DFT results

Task: estimate the LDA result for TaWMo2 (#225) (remark: doubtful: it includes the strain energy of another functional's geometry).
Answer: formation energy -0.14 eV per atom

Task: estimate the GGA-PBEsol result for half-Heusler ZrCoSb.
Answer: directional harmonic mean hole mass ⟨1/m_h*⟩⁻¹ 1.225 mₑ, polycrystalline shear modulus in the Voigt-Reuss-Hill approximation 84.89 GPa, VRH-averaged elastic modulus E 214.2 GPa, elastic constant C11 293.4 GPa and elastic constant C12 78.01 GPa
In the lab, it shows a Young's modulus of 201 GPa.

Task: estimate the GGA-PBEsol result for YAgSn (#186).
Answer: density of electronic states g(E) within roughly 0.2 eV on either side of the Fermi level 0.168 states/eV per atom, ħω_p (directional average) 2.051 eV, intraband plasma frequency ω_p (E ∥ ab) 2.317 eV, c-axis unscreened plasma energy 1.374 eV, ρ_0λ averaged over transport directions 64.26 10⁻¹⁶ Ω m² and in-plane ρλ product 52.44 10⁻¹⁶ Ω m²

Task: estimate the LDA result for 2H-SnS2 (#164) (biaxial ε_∥ = -1%, (0001) plane).
Answer: average electron effective mass 0.33 mₑ